Simulation summary

When thortveitite-type zinc pyrovanadate is calculated with PBEsol, the volume is 12.0 Å³ per atom. As measured, it has a volume of 12.71 Å³/atom (diffraction).
We ran r2SCAN+rVV10 with HSE06 band edges on a MgTe(10-10)/CaMg<sub>2</sub>As<sub>2</sub>(0001) junction and found that its valence offset (film less substrate) is -1.01 eV and its conduction offset (film less substrate) is 0.262 eV.
We ran r²SCAN on hexagonal Ta<sub>3</sub>Re<sub>3</sub>Si<sub>2</sub>B [P-62m, hexagonal] and found that its density is 15.50 g/cm³, its cohesive energy is 7.50 eV/atom and its states at Fermi level is 0.392 per eV per atom.
We ran r²SCAN on rhombohedral zirconium tantalum carbide ZrTa<sub>2</sub>C<sub>2</sub> [R-3m, rhombohedral] and found that its computed band gap is 0.00 eV.